| compound | space group | theory | result | measured |
|---|---|---|---|---|
| Ac2HfS5 | Pnma, orthorhombic | DFT (r2SCAN) | net spin moment 0.00 μ_B/atom | - |
| NaSrBO3 | P21/c, monoclinic | DFT (r2SCAN) | ΔHf -2.76 eV/atom | - |
| Ba2WO5 | Pnma, orthorhombic | hybrid DFT (HSE06) | calculated direct gap Eg^dir 4.32 eV | band gap = 3.9 eV (powder, UV-vis diffuse reflectance) |
| ZnSc11N12 | Cmmm | DFT-PBEsol | modulus of rigidity (G) 140 GPa; Young's modulus 342 GPa | - |